DFT results

[HSE06, on the structure from r2SCAN+U, of the electrons alone, at long wavelengths] InNi₂BiO₆ in R3, No. 146: index of refraction calculated with HSE06 = 2.285, HSE06 birefringence = 0.066
[DFT-r2SCAN] MnCo3Ge2 in P-3m1: orientationally averaged coefficient of linear thermal expansion αL at 300 K from fully quasiharmonic r²SCAN calculations = 14.1 10⁻⁶/K, r²SCAN fraction of the positive part of CTE(300 K) compensated by modes with γi < 0 = 0.00 %
[Boltzmann equation in r2SCAN, with O's mass set to 64] AgAuO2 in P21/c, temperature: 300, mass of: O, mass: 64.0: Tr(κph)/3 at T = 300 K from the phonon Boltzmann equation at the r2SCAN level, with one atomic species assigned a different mass = 4.73 W/(m K), largest eigenvalue of κ_lat (r2SCAN, phonon BTE, T = 300 K, one element's mass altered) = 5.61 W/(m K), lowest directional κL at 300 K (r2SCAN, phonon BTE, mass of one element altered) = 3.91 W/(m K), lattice thermal conductivity anisotropy κ_max/κ_min at 300 K with one element's mass changed (BTE, r2SCAN) = 1.44, orientationally averaged lattice thermal conductivity κl at 300 K with monoisotopic elements and mass substitution on one species (Peierls–Boltzmann equation, r2SCAN) = 4.74 W/(m K), average phonon linewidth-to-frequency ratio at 300 K from the r2SCAN Boltzmann transport equation with the mass of one element modified = 1.50 %
[DFT-r2SCAN] L10 NiFe in P4/mmm, No. 123: volume per atom = 11.2 Å^3/atom; vs experiment: volume 11.49 Å³/atom (diffraction)
[DFT-r2SCAN] Ga₆Fe₆Ho(011) surface in Immm, No. 71: E_surf = 1.86 J/m2
[DFT-r2SCAN] LaGaOS2 in Pbcm: calculated Kane energy parameter of the lowest vertical band-to-band transition = 0.33 eV
[DFT-r2SCAN] Ir₇Ni₆ in R3̄m, No. 166: ΔEf = 0.42 eV atom⁻¹
[HSE06 with spin-orbit coupling] inverse spinel zinc orthostannate in Imma, No. 74: electron density-of-states effective mass on the n side = 0.27 m0, calculated excess of the smallest direct bandgap over the fundamental bandgap = 0.00 eV